Computed values

Calculations on alpha-Ti (P6$_{3}$/mmc) with RPBE yield a cell volume per atom of 17.9 A^3/atom. Experiment gives it a volume of 17.66 Å³/atom (diffraction). Calculations on Al2NP (P3m1) with PET-OMAD-S (machine-learned potential) yield a cell volume per atom of 15.0 A^3/atom.